DFT results

DFT (PBEsol) run on NaLiMo2O4 (C2/m), biaxially strained by +0.8% in the (100) plane finished: largest O–ligand distance in the first coordination shell = 2.407 angstrom, lattice strain perpendicular to the (100) planes = -0.462 %
DFT (PBE) run on W4NbC5 (I4/mmm) finished: formation energy = 0.06 eV per atom
DFT (PBEsol) run on PtNiSi2 (Pm) finished: V/N = 13.4 Å³ per atom
DFT (PBE) run on cubic perovskite PbSnO3 finished: K_0 = 149 GPa
HSE06@PBE run on ZnPdO2 (Pmna) finished: calculated direct gap E_g,dir = 2.829 eV
r2SCAN meta-GGA run on ZrCoBi (F-43m) finished: V/N = 19.7 Å³ per atom
r2SCAN meta-GGA run on SrCeO3 (P3m1), biaxially strained by +1.6% in the (0001) plane finished: calculated direct gap E_g,dir = 2.149 eV
rigid-ion Morse (force field) run on tausonite (SrTiO3), +2% strain along [001], no Poisson relaxation finished: E_strain = 3.583 meV/atom, stress along the uniaxial loading direction (positive for tension) = 4.598 GPa
PET-OMat-S (machine-learned potential) run on Ni3Al (Fm-3m) finished: formation energy = -0.38 eV per atom [experiment: Ni3Al (Pm-3m): formation enthalpy -162 kJ/mol (solution calorimetry)]
DFT (PBEsol) run on GeHfO4 (P21/m), under uniaxial strain of -1.5% in the [100] direction finished: a = 5.955 angstrom, unit-cell edge length b = 3.851 angstrom, unit-cell edge length c = 8.994 angstrom, mass density = 5.077 g/cm³, mean nearest-neighbour distance = 1.830 angstrom, shortest O–X distance (X in the first shell) = 1.732 angstrom
r2SCAN meta-GGA run on ZrMoN2 (P-3m1) (remark: doubtful) finished: DOS within ~0.2 eV of E_F = 0.311 states/eV per atom
PET-OMat-S (machine-learned potential) run on PtPdNiSi (Pmc21) finished: V/N = 14.0 Å³ per atom
DFT (PBE) run on Zr2W3N5 (R-3m) finished: mass density = 12.11 g/cm³, mean nearest-neighbour distance = 2.203 angstrom, a = 3.249 angstrom, unit-cell edge length c = 36.17 angstrom, W-site bond length averaged over the 6 nearest neighbours = 2.183 angstrom
DFT (PBE) run on Ba2ZrSnO6 (P4/mmm), P4/mmm-ordered, unlike-pair fraction 67% finished: E − E(Fm-3m ordering) = 7.471 meV/atom
DFT (PBE) run on ZrHfO4 (Pmmn) finished: electron effective mass = 0.97 m₀
DFT (PBEsol) run on Zn2SSe (R3m), pressurized to 2 GPa finished: electron effective mass = 0.14 m₀
DFT (PBE) run on TaMo2 (Fmmm), biaxially strained by -0.75% in the (001) plane finished: a = 3.180 angstrom, unit-cell edge length b = 4.562 angstrom, unit-cell edge length c = 13.56 angstrom, mass density = 12.59 g/cm³, mean nearest-neighbour distance = 2.729 angstrom, shortest Mo–X distance (X in the first shell) = 2.703 angstrom
DFT (PBEsol) run on MnCoPdNi (Pmm2), biaxially strained by +0.75% in the (100) plane finished: largest Ni–ligand distance in the first coordination shell = 2.699 angstrom, lattice strain perpendicular to the (100) planes = -0.446 %
PET-OMat-S (machine-learned potential) run on CuPt-ordered GaAlAs2 (R3m) finished: lowest optical phonon frequency at Γ (imaginary shown as negative) = 64.87 1/cm
r2SCAN meta-GGA run on TlVO2F2 (P21) finished: net magnetization = 0.00 μ_B/atom
DFT (PBEsol) run on ScInGaN3 (Imm2), biaxially strained by +1.2% in the (001) plane finished: V/N = 13.7 Å³ per atom
DFT-LDA run on Hf4Nb (P-3m1) finished: V/N = 20.3 Å³ per atom
rSCAN run on Pd3Ni3Si2 (Pmmm) finished: calculated electronic band gap = 0.00 eV
DFT (PBEsol) run on alpha-LiMgP finished: harmonic mean of the directional hole effective masses = 0.380 m₀
PBE+U run on Ba2VGa3O8 (P21) finished: V/N = 16.6 Å³ per atom
EAM (force field) run on NiFe (R-3m), +1.5% biaxial strain in the (0001) plane, other dimensions held finished: E_strain = 5.587 meV/atom, ⟨σ_∥⟩ (tension positive) = 5.095 GPa
DFT (PBEsol) run on CaGaN (P4/nmm), +1.6% biaxial strain in (001), no Poisson relaxation finished: DOS within ~0.2 eV of E_F = 0.147 states/eV per atom, E_strain = 4.270 meV/atom, ⟨σ_∥⟩ (tension positive) = 2.774 GPa
PET-OMat-S (machine-learned potential) run on LaMnCo (Imma), biaxially strained by -1.5% in the (001) plane finished: V/N = 17.2 Å³ per atom
r²SCAN+D4 run on InAl2AsBi2 (Cm) finished: formation energy = -0.14 eV per atom
DFT (PBE) run on RuCoNi2Si8 (P4mm), biaxially strained by -0.5% in the (001) plane finished: a = 3.816 angstrom, unit-cell edge length c = 11.19 angstrom, mass density = 5.117 g/cm³, mean nearest-neighbour distance = 2.336 angstrom, shortest Si–X distance (X in the first shell) = 2.293 angstrom, largest Si–ligand distance in the first coordination shell = 3.074 angstrom
DFT (PBEsol) run on HfZrMo4 (F-43m), pressurized to 15 GPa finished: V/N = 16.6 Å³ per atom
DFT (PBEsol) run on Li2W2O7 (P-1), +1% biaxial strain in the (001) plane (remark: doubtful: two programs disagree under PBEsol) finished: harmonic mean of the directional hole effective masses = 5.181 m₀